With r²SCAN, we obtain for In3P2As (#44) a V/N of 26.6 Å3/atom.

With HSE, we obtain for delafossite AgAlO2 (R-3m) a V/N of 11.0 Å3/atom. Experiment gives AgAlO2 (P63/mmc) a volume of 11.09 Å³/atom (diffraction).

Calculations on InGeS3 (#162) with rVV10 yield a V/N of 23.9 Å3/atom.

With rev-vdW-DF2, we obtain for h-boron nitride (#194) (+1% uniaxial strain along [11-20]) a V/N of 8.9 Å3/atom. In experiments on unstrained BN (P63/mmc), the volume is 9.04 Å³/atom (diffraction).

With rev-vdW-DF2, we obtain for aluminium monoselenide (#160) a V/N of 25.2 Å3/atom.

With MS1, we obtain for Mg3ZrRh4 (P4/mmm) a V/N of 15.4 Å3/atom.

Calculations on CoPt2 (#71) with optB86b-vdW yield a V/N of 14.0 Å3/atom.

With SevenNet-l3i5 (machine-learned potential), we obtain for GdPb3 (#166) a V/N of 29.7 Å3/atom. In experiments on GdPb3 (Pm-3m), the volume is 28.13 Å³/atom (diffraction).

Calculations on Ca3BPO3 (P63/mmc) with GGA-PBEsol yield a V/N of 16.1 Å3/atom.

Calculations on 2H-tungsten(IV) selenide with r2SCAN+rVV10 yield a V/N of 20.7 Å3/atom. Measurements on it find a volume of 20.15 Å³/atom (diffraction).

Calculations on In5PAs4 (I-4m2) with r2SCAN+D3(BJ) yield a V/N of 27.5 Å3/atom.

Calculations on BaLa2Cd (#99) with GGA-PBEsol yield a V/N of 35.4 Å3/atom.

Calculations on GaAl2B2Sb5 (#160) with GGA-PBEsol yield a V/N of 24.3 Å3/atom.

Calculations on Nb4CN3 (#10) with BEEF-vdW yield a V/N of 10.9 Å3/atom.

Calculations on Y2ZrAs3 (#139) with HSE yield a V/N of 22.8 Å3/atom.

With PET-MAD-S 1.6 (machine-learned potential), we obtain for ScWN3 (Pmc21) a V/N of 11.8 Å3/atom.